According to DFT (PBEsol), the neutral Ca vacancy (V<sub>Ca</sub>) in CaAu<sub>2</sub> (Imma, #74) (Ca-rich limit, 24-atom supercell) has a formation energy of 3.38 eV. At the HSE06 hybrid DFT level, Ag<sub>3</sub>PTe<sub>4</sub> (Pmn2<sub>1</sub>, #31) shows a calculated band gap of 0.74 eV. At the HSE06 hybrid DFT level, PdSnS (P213) shows a calculated widest gap near the Fermi level of 0.344 eV and a calculated gap between filled and empty levels of 0.344 eV. At the r2SCAN meta-GGA level, neutral interstitial O (O<sub>i</sub>) in Sc<sub>3</sub>Cu<sub>2</sub>Zn (P-3m1, #164) (relative to the pure elements, supercell of 36 atoms) shows a formation energy of -4.44 eV. According to DD-PBE0, the neutral N vacancy (V<sub>N</sub>) (site 6 of 8) in ordered In<sub>0.25</sub>Al<sub>0.75</sub>N (Pm, #6) (32 atoms/cell) has a calculated gap between filled and empty levels of 0.000 eV. At the HSE06 hybrid DFT level, RbMoPO5Cl (P4/nmm) shows a largest spin moment on one atom of 0.908 μB. In experiments on RbMoPO5Cl (P4/nmm), the ordered moment is 0.53 μB (for Mo, at 1.5 K, by neutron diffraction, on a powder). According to r2SCAN meta-GGA, ordered Hf<sub>0.8</sub>Ti<sub>0.2</sub>C (I4/m, #87) has a density of states within about 0.2 eV of the Fermi level of 0.118 states/eV per atom. According to DFT (PBEsol), the (100) surface of ordered Cd<sub>0.8</sub>Zn<sub>0.2</sub>Se<sub>0.2</sub>Te<sub>0.8</sub> (I-4m2, #119) (film thickness 9.0 Å) has an ionization potential of 5.28 eV. At the RPA@PBEsol level, Co<sub>5</sub>NiIn<sub>2</sub> (I4/mmm, #139) (remark: doubtful: it includes the strain energy of another functional's geometry) shows an energy of mixing from Ni3In and Co3In in the Pm-3m structure of 3.035 meV/atom. At the DFT (PBEsol) level, Mg substituting for W in W2C (P-31m) (1 in 18) shows a substitution energy of 0.31 eV. At the DFT (PBEsol) level, the (001) surface of MgY<sub>6</sub>Ru<sub>5</sub> (Immm, #71) (film thickness 14.4 Å) shows a surface energy of 1.66 J/m². At the r2SCAN meta-GGA level, the (101) surface of Gd<sub>2</sub>CoAl<sub>4</sub>Ge<sub>2</sub> (I4/mmm, #139) (film thickness 8.0 Å) shows a net magnetic moment of 1.71 μB per atom. At the r2SCAN meta-GGA level, a neutral Mo-on-Ti antisite (site 3 of 4) in Ti2MoC2Si (P3m1) (48-atom cell) shows a mean outward shift of the defect site's first shell of neighbours of 0.042 Å and a largest shift of a host atom of 0.163 Å. At the r2SCAN meta-GGA level, the (001) surface of MgCo<sub>4</sub>Sn<sub>6</sub> (I-42m, #121) (film thickness 4.7 Å) shows a surface energy of 1.24 J/m². At the r2SCAN meta-GGA level, Zr at the Hf position (Zr<sub>Hf</sub>) in Hf<sub>2</sub>Ni<sub>3</sub>Cu<sub>4</sub> (C2/m, #12) (1 in every 8 substituted) shows a lattice constant a of 4.740 Å, a lattice constant b of 8.171 Å, a lattice constant c of 6.291 Å, a mean distance from the doped site to its 15 nearest neighbours of 2.833 Å and a change in volume per atom of 0.210 %. At the r2SCAN meta-GGA level, Sc at the Ge position (Sc<sub>Ge</sub>) in MnGaGe (P4/nmm, #129) (1 in every 8 substituted) shows a lattice constant a of 4.041 Å, a lattice constant c of 5.971 Å, a mean distance from the doped site to its 9 nearest neighbours of 2.831 Å and a change in volume per atom of 1.962 %. According to r2SCAN meta-GGA, Zr at the Ta position (Zr<sub>Ta</sub>) in TaNb<sub>5</sub>As<sub>2</sub>P<sub>4</sub> (P1, #1) (1 in every 4 substituted) has a lattice constant a of 3.383 Å, a lattice constant b of 3.384 Å, a lattice constant c of 17.54 Å, a mean distance from the doped site to its 6 nearest neighbours of 2.612 Å and a change in volume per atom of 0.750 %. At the r2SCAN meta-GGA level, the (11-20) surface of Zn<sub>3</sub>S<sub>2</sub>Te (P3m1, #156) (film thickness 7.9 Å) shows a surface energy of 0.30 J/m². At the PET-OMat-S+D3(BJ) (machine-learned potential) level, the (110) surface of SnSSe (F-43m, #216) (film thickness 9.4 Å) shows a surface energy of 0.63 J/m². According to DFT (PBEsol), the (010) surface of NiAuZn3 (P21/m) (7.3 Å film) has a surface energy of 1.48 J/m². At the r2SCAN+SOC level, the (110) surface of TiNb (I4/mmm) (4.9 Å film) shows a surface energy of 1.99 J/m². At the PET-OMAD-S (machine-learned potential) level, KAg<sub>2</sub>SbSe<sub>4</sub> (I-42m, #121) shows a lowest optical phonon at the zone centre (negative if imaginary) of -51.03 cm⁻¹. According to r2SCAN meta-GGA, the (010) surface of Hf2Zr2NbN5 (Imm2) (9.0 Å film) has a calculated band gap of 0.00 eV. According to r2SCAN meta-GGA, neutral interstitial N (N<sub>i</sub>) in ordered HfPdCuIn<sub>0.5</sub>Ga<sub>0.5</sub> (P-4m2, #115) (relative to the pure elements, supercell of 32 atoms) has a formation energy of -0.25 eV.